{"formula": "La2Zr3O9", "sg": "P-3c1", "xc": "r2SCAN meta-GGA", "atomic volume [Å³/atom]": 14.7}
{"formula": "Ca₂NiRhH₆", "sg": "Fm3̄m", "xc": "r2SCAN meta-GGA", "atomic volume [Å³/atom]": 9.1}
{"formula": "Ga(NH₃)I₃", "sg": "R3", "xc": "r²SCAN+D4", "atomic volume [Å³/atom]": 27.5}
{"formula": "Ba₂NdSbO₆", "sg": "R3̄", "xc": "r2SCAN meta-GGA", "atomic volume [Å³/atom]": 15.8, "experimental value": "Ba2NdSbO6 (Fm-3m): volume = 15.59 Å³/atom (diffraction)"}
{"formula": "CaLuSe2", "sg": "I41/amd", "xc": "r2SCAN meta-GGA", "atomic volume [Å³/atom]": 23.6}
{"formula": "Th4Si3As", "sg": "Pm-3m", "xc": "r2SCAN meta-GGA", "atomic volume [Å³/atom]": 27.7}
{"formula": "SrAlGe", "sg": "P6₃/mmc", "xc": "r2SCAN meta-GGA", "atomic volume [Å³/atom]": 25.4}
{"formula": "BaCaHg", "sg": "I4mm", "xc": "DFT (PBEsol)", "atomic volume [Å³/atom]": 35.8}